Zn3P2S8 [P-4n2, No. 118], substitutional lithium impurity at the zinc site (site 2 of 2), 1-in-6 replacement
functional: PBEsol
lattice constant a: 7.759 Å
lattice constant c: 9.034 Å
mean distance from the doped site to its 4 nearest neighbours: 2.351 Å
change in volume per atom: 0.697 %

YSc2InN4 [I-4m2], Zn substituting for In, under -0.75% of biaxial strain in the (001) plane, 1 in 5
functional: PBEsol
lattice constant a: 4.591 Å
lattice constant c: 9.260 Å
mean distance from the doped site to its 6 nearest neighbours: 2.336 Å
change in volume per atom: -0.217 %

HfZrS4 [C2/m], Nb substituting for Hf, 1 in 6
functional: PBE+D3(BJ)
lattice constant a: 13.03 Å
lattice constant b: 3.586 Å
lattice constant c: 6.220 Å
mean distance from the doped site to its 6 nearest neighbours: 2.480 Å
change in volume per atom: -1.572 %

δ-Ni2Al3
functional: PBE
lattice constant a: 4.036 Å
lattice constant c: 4.919 Å
density: 4.745 g/cm³
mean distance to the nearest neighbour: 2.446 Å
shortest distance between two atoms: 2.440 Å
lab value: a = 4.036, c = 4.896 Å, density 4.76 g/cm³ (hexagonal)